Compound, Symmetry, experiment, Method, Remark, Theoretical bandgap energy [eV]
BiS3Y, Pnma, -, HSE06+D3, -, 2.42
GeSb4Te4, P-3m1, -, PBE, -, 0.00
H3I3OP2, P1, -, HSE06, -, 2.54
Cs2KCd3P3, P63/mcm, -, HSE06, -, 0.96
monoclinic Ba2BiO6Sb, -, -, DD-r2SCANH with spin-orbit coupling, -, 3.22
plumboselite (O5Pb3Se), -, -, PBE, -, 2.48
BaHf2O5, I4/mcm, -, HSE06, -, 4.06
B2CoDy, Pnma, -, PBE, 4f levels left out, 0.00
AlHHf2, I4/mcm, -, r2SCAN, -, 0.00
Cs3BiSe3, P213, -, HSEsol, -, 2.84
I2N8Rb4, Pmm2, -, HSE06, -, 4.76
As2Sr2Zn, Cmc2_1, -, HSE06, -, 1.13
Cl4S2Se8, P1, -, r2SCAN+rVV10, -, 1.64
CuO, P42/mmc, -, r2SCAN, -, 0.39
Al2B2BaO7, Pmn2_1, Al2B2BaO7 (R32): optical gap = 6.19 eV, HSE06, -, 6.72
Ta2VC2, R3m, -, r2SCAN, -, 0.00